Calculated properties

r2SCAN meta-GGA gives Ge5S8Te2 (I-4) an average volume per atom of 26.7 Å^3/atom.

r2SCAN meta-GGA predicts that Zn8In3Ga5O20 (P63/mmc) has an average volume per atom of 11.5 Å^3/atom.

r2SCAN meta-GGA predicts that CoLi5N3 (Imm2) has an average volume per atom of 8.9 Å^3/atom.

r²SCAN+rVV10 gives Ga2WZn (I4/mmm) an average volume per atom of 14.4 Å^3/atom.

r2SCAN meta-GGA predicts that CaO4Sn2 (Imma) has an average volume per atom of 15.4 Å^3/atom.

r²SCAN+rVV10 gives rhombohedral Cl3CsGe an average volume per atom of 30.8 Å^3/atom.

Experimentally, La2O3 (Ia-3) has a volume of 18.62 Å³/atom (diffraction). r2SCAN meta-GGA predicts that La2O3 (Pbcn) has an average volume per atom of 17.2 Å^3/atom.

r²SCAN+rVV10 predicts that AgHf2Te4 (P2/m) has an average volume per atom of 28.0 Å^3/atom.

r2SCAN meta-GGA gives Be4O5Zn (Cmc2_1) an average volume per atom of 7.7 Å^3/atom.

r²SCAN+rVV10 predicts that Br6HfMg (P-31c) has an average volume per atom of 29.6 Å^3/atom.

r²SCANh gives Cr8CuMg2Pd9Pt4 (P4/mmm) an average volume per atom of 14.6 Å^3/atom.

r²SCAN+rVV10 gives BeInLiMgTe4 (I-4) an average volume per atom of 29.8 Å^3/atom.

r²SCAN+rVV10 gives InMoNbO7 (P2_1/m) an average volume per atom of 12.7 Å^3/atom.

r²SCAN+rVV10 predicts that AgAlMgTe4Zn (Pc) has an average volume per atom of 30.5 Å^3/atom.

r2SCAN meta-GGA predicts that Cd3Pd4Sc (I4/mmm) has an average volume per atom of 17.0 Å^3/atom.

r²SCAN+U gives WTeO6 (R-3) an average volume per atom of 12.1 Å^3/atom.